orthorhombic NiPdPtFe in Pmmm, orthorhombic by LDA (VWN) -> magnetic moment 1.14 μB/atom
trigonal Bi2Lu2AsCl in P3m1, trigonal, at 4 GPa by r²SCAN+D3(BJ) -> average volume per atom 25.7 A^3/atom
rhombohedral scandium trifluoride (ScF3) in R-3c, rhombohedral, on the lattice of InF3 by PBE (remark: without LO-TO splitting) -> maximum zone-center phonon frequency (no LO-TO splitting) 610 cm^-1 [lab value: unstrained ScF3 (Pm-3m): highest zone-centre phonon 520 cm⁻¹ (powder, infrared absorption band)]
rhombohedral NbTaLi2O6 in R-3, rhombohedral by PBE -> electron effective mass 0.63 m₀
trigonal MnMgTe2 in P-3m1, trigonal by PET-OMat-S (machine-learned potential) (remark: not the ground state; without LO-TO splitting) -> maximum zone-center phonon frequency (no LO-TO splitting) 236 cm^-1
rhombohedral Nb3TaCP3 in R3m, rhombohedral by PBEsol -> N(E) within ~0.2 eV of EF 0.543 states/eV per atom
trigonal ordered Ga0.5Al0.5N in P3m1, trigonal, +3.6% uniaxial strain along [1-100] by SevenNet-0 (machine-learned potential) -> average volume per atom 11.3 A^3/atom
NaCl-type gallium(III) nitride by SevenNet-0+D3(BJ) (machine-learned potential) -> average volume per atom 9.6 A^3/atom [lab value: GaN (P63mc): volume 11.52 Å³/atom (diffraction)]